DFT results

RhCu₂In [No. 119]
functional: GGA-PBEsol
bulk resistivity at room temperature: 7 uOhm cm

TbAgTe₂ [No. 113], at 1.5 GPa
functional: GGA-PBEsol
(V − V0)/V0: -3.585 %

Zn4GaAl [Pmmm]
functional: r2SCAN meta-GGA
volume: 15 Å^3/atom

VPb2I6 [C2/m]
functional: HSE12s
theoretical band gap: 2.9 eV

In₃Ga₂P₃As₂ [No. 44], -1% biaxial strain in the (001) plane
functional: r2SCAN+D4
elastic strain energy: 1.613 meV atom⁻¹
average in-plane normal stress (+ tensile, − compressive): -1.080 GPa

CaMgSi₂P₄ [No. 82]
functional: r2SCAN meta-GGA
remark: doubtful: the cell and its end members may not have kept one structure
ΔE_mix vs. I4̄2d MgSiP₂ and I4̄2d CaSiP₂: 50.62 meV atom⁻¹

W₃MoAl₂C₂ [No. 156], on the lattice of Nb3MoAl2C2
functional: r2SCAN meta-GGA
remark: doubtful
c-axis ρe-ph at 300 K: 120.0 uOhm cm

MgCd₂Zn₄O₇ [No. 8], +1% biaxial strain in the (001) plane
functional: GGA-PBEsol
elastic strain energy: 1.482 meV atom⁻¹
average in-plane normal stress (+ tensile, − compressive): 2.200 GPa

CdZn₄Te₅ [No. 156], +2% biaxial strain in the (0001) plane
functional: DD-RSH-CAM
theoretical band gap: 2.2 eV

AgCu₂InS₄ [No. 121], on the lattice of AgCu2GaS4
functional: GGA-PBEsol
phonon resistivity ρph perpendicular to c at T = 300 K: 49.21 uOhm cm
c-axis ρe-ph at 300 K: 40.39 uOhm cm
electron-phonon coupling constant λ: 0.527
electron mean free path at 300 K: 3.962 nm

K₆O₂S [No. 162]
functional: SCAN
volume: 30 Å^3/atom

MgI₂ [No. 166]
functional: PET-MAD-S 1.6+D3(BJ) (machine-learned potential)
volume: 34 Å^3/atom
lab value: MgI2 (P-3m1): volume = 34.18 Å³/atom (150 K, diffraction)

Sr₃Ca₂ZnN₃Cl₃ [No. 8]
functional: HISS
theoretical band gap: 3.7 eV

Bi₂GeSb₂Te₇ [No. 164]
functional: r2SCAN meta-GGA
remark: doubtful: it includes the strain energy of another functional's geometry
formation energy: -0.2 eV/atom

In₇P₄As₃ [No. 160]
functional: r2SCAN meta-GGA
hole effective mass (harmonic mean over directions): 0.104 m_0

GaScIn₂N₄ [No. 8]
functional: GGA-PBEsol
volume: 11 Å^3/atom

BiO2 [C2/c], +3% uniaxial strain along [001]
functional: GGA-PBEsol
static dielectric constant κ: 28

Ca₂LaNbO₆ [No. 148]
functional: WC
CBM effective mass: 0.98 m_0

SnSiO4 [C2221]
functional: SevenNet-0+D3(BJ) (machine-learned potential)
volume: 16 Å^3/atom

Sr₂GeS₄ [No. 11]
functional: AM05
formation energy: -1.4 eV/atom

SrCa2Zn2 [Cmmm]
functional: r2SCAN meta-GGA
remark: without LO-TO splitting
top zone-centre optical mode: 173 cm-1

Hf3Ge [Pm-3m]
functional: r2SCAN meta-GGA
N(E) within ~0.2 eV of EF: 0.714 states/eV per atom
Fermi-surface average of vF: 4.097 10⁵ m/s
Drude plasma energy ħω_p averaged over directions: 4.260 eV
(ρλ)_avg over directions: 13.93 10⁻¹⁶ Ω m²

LiAgHgSiSe₃Te [No. 1]
functional: HSE06 hybrid DFT
volume: 26 Å^3/atom

NaLiSn₂Br₆ [No. 146]
functional: PET-OMat-S (machine-learned potential)
volume: 33 Å^3/atom

HfPt₂Se₆ [No. 148]
functional: vdW-DF3-opt2
CBM effective mass: 0.60 m_0

PdAuIn2 [P-3m1], +3% biaxial strain in the (0001) plane
functional: r2SCAN-L
volume: 23 Å^3/atom

tungstenite (WS₂) [No. 194], +1% uniaxial strain along [11-20]
functional: PET-OMAD-S+D3(BJ) (machine-learned potential)
elastic strain energy: 1.232 meV atom⁻¹
applied uniaxial stress (σ > 0 for tension): 2.371 GPa

Au₃Cu [No. 221], +2% biaxial strain in the (110) plane, other dimensions held
functional: PET-MAD-S 1.6 (machine-learned potential)
remark: without LO-TO splitting
top zone-centre optical mode: 138 cm-1

Mn₃Co₄Zn [No. 166]
functional: GGA-PBEsol
magnetic moment: 1.4 μB per atom

Co4GaAlSn2 [Pmmm]
functional: r2SCAN meta-GGA
formation energy: 0.0 eV/atom

CdHg₄Zn₃S₈ [No. 156]
functional: Stillinger-Weber (force field)
lowest zone-centre optic mode frequency (negative when imaginary): 23.83 cm-1

In₄N₃Sb [No. 160]
functional: GGA-PBEsol
lowest zone-centre optic mode frequency (negative when imaginary): 23.88 cm-1